intermetallic TiPdAu6 [C2/m] by SevenNet-0 (machine-learned potential) -> bulk modulus 144 GPa
Cd3MgO4 [Cmmm] by HSE06 (remark: doubtful: it includes the strain energy of another functional's geometry) -> energy of formation -1.4 eV per atom
FeSbTe [P21/c], +1.5% uniaxial strain along [100] by r2SCAN (remark: doubtful) -> mean electron mass 2.74 electron masses
Zr6Ge2N [P-31m], +2% biaxial strain in the (11-20) plane by HISS -> density of states within about 0.2 eV of the Fermi level 0.565 states/eV per atom, energy relative to the unstrained cell 7.001 meV/atom, mean in-plane stress, positive in tension 2.912 GPa
C18H10F3NO6S4 [P-1] by LDA -> mean electron mass 6.99 electron masses
strontium indium silicide Sr4InSi3 [Pmm2] by r2SCAN -> volume 30 Å³ per atom
CaC2-II [C2/c] by HSE06@PBE -> calculated band gap 3.2 eV
ordered Si0.5Ge0.5 [P-6m2], -1.5% equibiaxial strain in (10-10) by Tersoff (force field) (remark: without LO-TO splitting) -> top optical phonon 523 cm⁻¹ [observed: Si0.5Ge0.5 (diamond-type random alloy, Fd-3m): highest zone-centre phonon 490 cm⁻¹ (film, 300 K, Raman scattering)]
MoPd4 [I4/m] by EAM (force field) -> volume 15 Å³ per atom
titanium molybdenum silicide Ti3MoSi4 [Pm], -3% equibiaxial strain in (001) by SevenNet-l3i5 (machine-learned potential) -> energy relative to the unstrained cell 18.71 meV/atom, mean in-plane stress, positive in tension -6.857 GPa
intermetallic Nb2FeZn [P4/mmm] by PBEsol -> elastic Debye temperature 385.2 K
intermetallic YPt2Sn [P63/mmc], ε_[1-100] = -3%, uniaxial by LDA -> density of states within about 0.2 eV of the Fermi level 0.439 states/eV per atom
copper selenide Cu3Se2 [R32], under 8 GPa pressure by PBEsol -> volume 15 Å³ per atom [observed: Cu3Se2 (P-421m) at ambient pressure: volume 17.56 Å³/atom (diffraction)]
Ag2N2C2SO [Pm] by TASK (remark: doubtful) -> hole mass (harmonic mean over directions) 0.795 m_e
intermetallic SrAu3Pb [P4/nmm], at the lattice parameters of SrAu3Ge by r2SCAN -> density of states within about 0.2 eV of the Fermi level 0.398 states/eV per atom
cesium lithium cadmium selenide CsLiCdSe2 [P2/m] by LDA (remark: doubtful: it includes the strain energy of another functional's geometry) -> energy relative to the I-4m2 order 12.46 meV/atom
C6FI2N3O6 [C2] by HSE06+D3 -> shortest distance from F to its first shell of neighbours 1.315 Å, longest distance from F to its first shell of neighbours 1.315 Å
silver barium cobalt hydride AgBaCoH6 [F-43m] by PBEsol -> volume 11 Å³ per atom
gallium scandium oxide GaScO3 [R3m] by SevenNet-l3i5+D3(BJ) (machine-learned potential) -> energy of formation -2.5 eV per atom
intermetallic MnFePtNi9 [P4mm], -3.6% equibiaxial strain in (001) by PBEsol -> net moment 0.9 μB per atom
wurtzite InAs, +0.8% equibiaxial strain in (10-10) by GFN1-xTB (tight binding) -> volume 28 Å³ per atom [observed: unstrained InAs (F-43m): volume 27.79 Å³/atom (diffraction)]
AuSbO2 [P63/mmc] by MACE-MPA-0 (machine-learned potential) -> shear modulus (Hill average) 15.41 GPa, Young's modulus (Hill average) 43.20 GPa, elastic constant C11 80.78 GPa, elastic constant C12 54.49 GPa, elastic constant C13 66.30 GPa, elastic constant C33 180.3 GPa
tungsten arsenide WAs2 [C2/m] by HSE06 -> density of states within about 0.2 eV of the Fermi level 0.255 states/eV per atom
nickel tantalum oxide NiTa2O6 [Cmmm] by HSE06 (remark: not the ground state) -> largest spin moment on one atom 1.731 μB, median energy of the optical transitions 8.743 eV [observed: NiTa2O6 (P42/mnm): ordered moment 1.93 μB (for Ni, at 2 K, by neutron diffraction, on a powder)]
ScRh4Ga3 [Pmmm] by BLYP (remark: doubtful: it includes the strain energy of another functional's geometry) -> energy of formation -0.7 eV per atom
intermetallic Mg4Sc6HfZr [I4/mmm], under biaxial strain of +2% in the (001) plane, other dimensions fixed by rev-vdW-DF2 -> density of states within about 0.4 eV of the Fermi level 1.151 states/eV per atom
intermetallic RuNi2Pt2Pd [P4/mmm] by PET-OMat-S (machine-learned potential) (remark: without LO-TO splitting) -> top optical phonon 233 cm⁻¹
NaBa2Sr2B3N6 [Fmmm] by SevenNet-l3i5 (machine-learned potential) -> volume 17 Å³ per atom
tantalum tungsten silicide Ta6WSi [Pm-3] by HSE06 -> calculated band gap 0.0 eV
Cs2Cu2Cd2Se3S [Cm], ε_[100] = +2.25%, uniaxial by LMBJ -> calculated band gap 2.3 eV
nickel boride Ni5B2 [Cmmm], ferromagnetic order by PBEsol -> net moment 0.1 μB per atom
intermetallic Fe2Ni2OsIr7 [Cmm2] by r2SCAN -> net moment 0.6 μB per atom